Simulation summary

InSbCl3I3 (P3) by MACE-MPA-0+D3(BJ) (machine-learned potential) => volume 37.0 Å³ per atom
Cu2ZnSiSe4 (P-3m1) by PBE+D3(BJ) => volume 21.2 Å³ per atom
ZnSiN2 (R3m) by PBE+D3 => volume 10.6 Å³ per atom
Ir3Pb2Se2 (R-3m) by MACE-MPA-0 (machine-learned potential) (remark: doubtful: it relaxed to a cell whose proportions differ from the given one's by over 8%) => volume 21.0 Å³ per atom
LiAlZr2O6 (Pmm2) by rigid-ion Morse (force field) => volume 12.9 Å³ per atom
TiMoN (I-4m2), +1.6% (001) biaxial strain by PET-OMat-S (machine-learned potential) => volume 12.4 Å³ per atom
SrCuZnGe2 (I-4m2), +1.5% (001) biaxial strain by PBEsol => volume 19.0 Å³ per atom
Al4P2AsSb (Pmm2), -1.5% uniaxial strain along [001] by PBEsol => volume 22.9 Å³ per atom
cubic GaN, +2% (110) biaxial strain by GFN1-xTB (tight binding) => volume 13.3 Å³ per atom; vs lab value: unstrained GaN (P63mc): volume = 11.52 Å³/atom (diffraction)
CsPbBr2Cl (P4/mmm), -2% biaxial strain in the (110) plane by LDA => volume 36.3 Å³ per atom
Y3Sc2InP6 (P3m1) by r²SCAN => volume 21.2 Å³ per atom
EuCO3 (R3m), at p = 3 GPa by PBE => volume 12.5 Å³ per atom
tetragonal perovskite BaTiO3 by r²SCAN => volume 13.0 Å³ per atom; vs lab value: volume = 12.86 Å³/atom (diffraction)
CuAl (R-3m) by PBE => volume 14.0 Å³ per atom; vs lab value: CuAl (C2/m): volume = 14.03 Å³/atom (diffraction)
Be2ZnF6 (C222) by PBEsol => volume 15.0 Å³ per atom
stannite Cu2CdSiTe4 (I-42m), +0.8% [110] uniaxial strain by PBEsol => volume 27.5 Å³ per atom